- Zn2SiGeN4 in Pc, #7: HSE06@PBE theoretical band gap 4.20 eV
- SrAl2ZrO6 in I-42m, #121: SCAN theoretical band gap 3.24 eV
- FeTe (iron(II) telluride), sheet: PW91 theoretical band gap 0.00 eV
- rutile (titanium dioxide): GW (G0W0 from LDA) theoretical band gap 3.06 eV; vs experimental value: band gap 3.0 eV (rutile)
- HfZr2S6, sheet, +1.5% in-plane uniaxial strain perpendicular to the shortest lattice vector: PBEsol theoretical band gap 1.05 eV
- SnSi4Ge5 in I-4m2, #119: B3LYP theoretical band gap 1.36 eV
- CaMgSi in Pnma, +2.4% uniaxial strain along [001]: HSE06 (remark: doubtful: the step to a band edge, which was taken from another method's bands, may not hold here) theoretical band gap 0.30 eV; vs experimental value: unstrained CaMgSi (Pnma): band gap 0.26 eV (photoemission)
- InGaSeTe in Ima2, -2.4% biaxial strain in the (001) plane: LDA theoretical band gap 0.34 eV
- B6P (boron subphosphide) in R-3m, #166: HSE06@PBE theoretical band gap 3.25 eV; vs experimental value: band gap 3.3 eV (300 K, indirect)
- BN in P-6m2, +2% biaxial strain in the (0001) plane: GFN1-xTB (tight binding) theoretical band gap 3.81 eV; vs experimental value: unstrained BN (P-6m2): optical gap 6.04 eV (deep-UV cryogenic micro-photoluminescence of the exciton)
- wurtzite aluminum antimonide, keeping the GaSb lattice: r²SCAN theoretical band gap 1.40 eV; vs experimental value: unstrained AlSb (phase not stated): band gap 1.6 eV (indirect, conduction minimum near X)
- β-H2NiO2, (0001)-plane biaxial strain: +1.5%, cell clamped out of plane: LDA+U theoretical band gap 2.77 eV; vs experimental value: unstrained H2NiO2 (P-3m1): band gap 3.5 eV (powder, UV-Vis diffuse reflectance edge)
- Si5GeN8 in Pm, #6, biaxially strained by -0.75% in the (001) plane: HSE06@PBE theoretical band gap 5.53 eV
- WMoS4 in P-6m2, #187, uniaxial strain ∥ [0001]: +3.6%: r2SCAN+rVV10 theoretical band gap 1.15 eV; vs experimental value: unstrained WMoS4 (alloy, P63/mmc): band gap 1.4 eV (photoluminescence at ambient conditions)
- Hf3SnO8 in Amm2, #38: PBE0 theoretical band gap 5.35 eV
- zinc-blende ZnSe in F-43m, +3% biaxial strain in the (111) plane, other dimensions held: HSE06@PBE theoretical band gap 1.75 eV; vs experimental value: unstrained ZnSe (F-43m): band gap 2.58 eV (298 K)